Simulation summary

MgCdZn3Se5 (space group Imm2) by PBEsol → lowest optical phonon at the zone centre (negative if imaginary) 36.98 cm⁻¹
InAlSb2 (space group P-4m2), neutral Sb vacancy, 32-atom cell, from the pure elements by LDA (remark: doubtful: it includes the strain energy of another functional's geometry) → formation energy 2.98 eV
tetragonal WSi2 (space group I4/mmm), Sn substituting for Si, 1 in 18 by PBEsol → density of states within about 0.4 eV of the Fermi level 0.139 states/eV per atom
Na4SiGeO6 (space group Cm) by r2SCAN (remark: doubtful: it includes the strain energy of another functional's geometry) → energy of mixing from Na2SiO3 and Na2GeO3 in the Cmc21 structure 3 meV/atom
diamond-cubic germanium (space group Fd-3m), (111) facet, hydrogen-terminated film, 6.7 Å thick by PBEsol → electron affinity 4.11 eV
MgZn2O3 (space group P31m), neutral zinc-site vacancy (site 2 of 2), 36 atoms per supercell, pure elements as reference by PBEsol → formation energy 6.09 eV
Pt2Mo-type VNi2 (space group Immm), (010) surface, 3.5 Å film by PBEsol → work function 4.70 eV
α-cristobalite germanium dioxide, (001) facet, 7.2 Å thick by PBE0@PBE → electron affinity 5.05 eV
fluorite-type platinum dialuminide, neutral aluminum-on-platinum antisite defect, Al-rich case, periodic cell with 24 atoms by PET-OMat-S (machine-learned potential) → formation energy 0.04 eV
CeB6 (space group Pm-3m) by PET-OMat-S (machine-learned potential) → volume 10.0 Å³ per atom; vs observed: volume 10.11 Å³/atom (100 K, diffraction)
AgBiAsI (space group R3m), neutral arsenic-site vacancy, 28 atoms per supercell by PBE → calculated gap between filled and empty levels 0.000 eV
Hf3Ti3C2N4 (space group Cm), zirconium substitutional on titanium (next to 1 C and 5 N), 1-in-9 replacement by PBEsol → density of states within about 0.4 eV of the Fermi level 0.296 states/eV per atom
SnGeSi4 (space group P-1), neutral silicon-on-germanium antisite defect, 36 atoms per supercell, pure elements as reference by vdW-DF-cx (remark: doubtful: it includes the strain energy of another functional's geometry) → formation energy 0.00 eV
LiZn (space group Cmmm) by PBEsol (remark: doubtful: it includes the strain energy of another functional's geometry) → energy of mixing from Li and Zn in the P63/mmc structure -157.0 meV/atom
Na2CeYSe4 (space group C2/m) by SevenNet-0+D3(BJ) (machine-learned potential) → lowest optical phonon at the zone centre (negative if imaginary) 61.97 cm⁻¹
WZrSb2Cl2 (space group P-6m2), neutral fluorine interstitial, 24 atoms per supercell, pure elements as reference by PET-MAD-S 1.6 (machine-learned potential) (remark: doubtful: it includes the strain energy of another functional's geometry) → formation energy -3.18 eV
Ga2AlAs2Sb (space group I-4m2), (100) facet, 8.4 Å thick by PBEsol → calculated band gap 0.75 eV
rock-salt lead telluride, (001) facet, 12.9 Å thick by LDA → ionization energy 4.77 eV; vs observed: PbTe (Fm-3m): ionisation energy 5 eV (sum of gap and electron affinity)
SnWO5 (space group Pm) by PBE → volume 13.9 Å³ per atom
Hg2SSe (space group P6_3mc), (10-10) facet, 3.8 Å thick by HSE06 → calculated band gap 1.32 eV
omega-zirconium (space group P6/mmm), (0001) facet, 8.3 Å thick by r2SCAN → mean distance to the nearest neighbour 2.983 Å, distance between the film's outermost nuclei 5.946 Å, shortest distance between two atoms 2.909 Å
TiSiN2O (space group P21) by AM05 → calculated band gap 2.47 eV
WMoSe4 (space group Pmma), ultrathin sheet, 1 monolayer by r²SCAN+rVV10 → ionization energy 5.47 eV
Ga4PAs3 (space group Amm2), neutral arsenic-site vacancy (site 1 of 2), referenced to the elemental phases, 48 atoms per supercell, biaxial ε∥ = -1.5% in (001) by PBEsol (remark: doubtful) → formation energy 2.89 eV
In3P2Sb (space group Imm2), (010) facet, 6.4 Å thick by HSE06 → ionization energy 4.91 eV
NiPt3Pd2Au2 (space group Fmm2) by MACE-MPA-0 (machine-learned potential) → formation energy 0.04 eV per atom
Al3BAs4 (space group P3m1) by PBEsol → lattice constant a 3.841 Å, lattice constant c 12.85 Å
Ga3Te2Se (space group Cm), ultrathin sheet, 2-layer stack by HSE06@PBE (remark: doubtful) → ionization energy 5.43 eV
zirconia (space group C2/m) by LDA (remark: doubtful: it includes the strain energy of another functional's geometry) → formation energy -3.77 eV per atom; vs observed: ZrO2 (phase not stated): formation enthalpy -1100.6 kJ/mol (298 K)
InGa2P3 (space group Imm2), (010) surface, 17.7 Å film by HSE06@PBE → calculated band gap 1.49 eV
corundum-type indium oxide (space group R-3c), (0001) facet, 9.7 Å thick by LDA → ionization energy 7.18 eV; vs observed: In2O3 (Ia-3): ionisation energy 8.15 eV
Ga2Al2P3As (space group Pm), neutral aluminum-on-gallium antisite defect (site 4 of 4), 32 atoms per supercell by PBE0@PBE → calculated widest gap near the Fermi level 2.624 eV, calculated gap between filled and empty levels 2.624 eV